According to r2SCAN, TaWRu₄Rh₂ (space group C2/m) has a density of 14.20 g/cm³, a mean distance to the nearest neighbour of 2.719 Å, a lattice constant a of 9.429 Å, a lattice constant b of 5.438 Å, a lattice constant c of 5.446 Å and a β of the conventional cell of 125.2 °. At the PBEsol level, SrPbF6 (space group Fm-3m) shows a bulk modulus of 48 GPa. At the OFR2 level, Mg₂CdZnSe₂S₂ (space group Amm2) shows a hole mass (harmonic mean over directions) of 0.465 m_e and an energy of mixing from Mg2CdZnSe4 and Mg2CdZnS4 in the Amm2 structure of 7.636 meV/atom. At the TM level, TiHfSSe₃ (space group P3m1) (under 0.5 GPa pressure) shows a theoretical band gap of 0.0 eV. According to mBEEF, Gd₄O₄SeS (space group C2/m) has a net moment of 2.8 μB/atom. At the r2SCAN level, Au₂Ge₂BiSb (space group Pm) (uniaxial strain ∥ [001]: -1%) shows a density of states within about 0.2 eV of the Fermi level of 0.423 states/eV per atom. At the PET-OMat-S (machine-learned potential) level, Zn₂CdHgS₃Se (space group Amm2) (remark: without LO-TO splitting) shows a top optical phonon of 284 cm-1. According to HSE06, CaZnSi (space group C2/m) has an energy of formation of -0.4 eV/atom. According to SOGGA, RbCsPtF6 (space group P312) has a volume of 22 Å³/atom. At the optB88-vdW level, Sr₂PdPtH₈ (space group C2/m) shows a volume of 12 Å³/atom. According to HISS, Ti₃Sn (space group Pm3̄m) has a density of states within about 0.2 eV of the Fermi level of 0.811 states/eV per atom and a mean Fermi velocity of 2.886 10⁵ m/s. According to MACE-MPA-0+D3(BJ) (machine-learned potential), Be₂CuGaSe₄ (space group I4̄2m) has a volume of 19 Å³/atom. According to HSE06, Ge-III (strained +1.12% in shear between [110] and [001]) has a mean distance to the nearest neighbour of 2.484 Å, a shortest distance from Ge to its first shell of neighbours of 2.481 Å and a longest distance from Ge to its first shell of neighbours of 2.517 Å. According to PBEsol+D3, SrS3 (space group Aea2) has a volume of 24 Å³/atom. According to HISS, LaPdGe2Si (space group I4mm) has a theoretical band gap of 0.0 eV. At the r2SCAN level, MgGeP2O8 (space group C2/m) shows a volume of 10 Å³/atom. At the PBEsol level, LaLuO3 (space group P3m1) (at 12 GPa) (remark: without LO-TO splitting) shows a top optical phonon of 550 cm-1. At the PET-OMAD-S (machine-learned potential) level, PdSn₂ (space group Fm3̄m) shows a shear modulus (Hill average) of 14.50 GPa, a Young's modulus (Hill average) of 41.23 GPa, an elastic constant C11 of 115.7 GPa, an elastic constant C12 of 73.22 GPa, an elastic constant C44 of 11.19 GPa and a Poisson's ratio (Hill average) of 0.421. According to OFR2, CsNa₂Bi (space group Pmmn) (under 3 GPa pressure) has a volume of 29 Å³/atom. At the HSE06 level, SbSO (space group I4/mmm) (uniaxial strain ∥ [110]: -2%) (remark: doubtful) shows a theoretical smallest direct gap of 1.149 eV. According to MACE-MPA-0 (machine-learned potential), Sc₃As₂S (space group P3̄m1) has a lowest optical phonon at the zone centre (negative if imaginary) of 112.8 cm⁻¹. According to HSE06, YTi₂N₃ (space group P3̄m1) (same cell size and shape as YHf₂N₃) has a lowest optical phonon at the zone centre (negative if imaginary) of 51.23 cm⁻¹. When CuC2NH2Br (P-1) is measured, the volume is 13.89 Å³/atom (120 K, diffraction). According to r2SCAN+D3(BJ), CuC₂NH₂Br (space group P1̄) has a volume of 13 Å³/atom. According to r2SCAN, TaAu₃ (space group P4/mmm) has a phonon-limited resistivity at 300 K of 12 μΩ cm. At the BEEF-vdW level, TiNbN (space group P4/nmm) shows a density of states within about 0.4 eV of the Fermi level of 0.598 states/eV per atom. According to LDA, Ta₂Ru₂NiCo₃ (space group C2/m) has a density of states within about 0.2 eV of the Fermi level of 1.078 states/eV per atom. At the WC level, Co₄Rh (space group I4/m) (+1% equibiaxial strain in (001)) shows a theoretical band gap of 0.0 eV. According to r2SCAN, K₄InI₃Br₂ (space group C2/m) (uniaxial strain ∥ [010]: +2%) has a volume of 42 Å³/atom. According to PBEsol, BiTeF (space group P63mc) (remark: doubtful: two programs disagree under PBEsol) has a mean lattice thermal conductivity at 300 K of 1.764 W/(m K), a lattice thermal conductivity across the c axis at 300 K of 2.344 W/(m K) and a mean lattice thermal conductivity at 300 K with a single isotope of each element of 1.765 W/(m K). At the GAM level, Pt₂CuAl (space group Pmmm) shows a lowest optical phonon at the zone centre (negative if imaginary) of 97.18 cm⁻¹. At the MS1 level, K₂Ag₂ThS₄ (space group C2/m) shows a volume of 25 Å³/atom. According to PBEsol, CsRbHOF (space group Cm) (remark: doubtful) has a hole mass (harmonic mean over directions) of 1.419 m_e.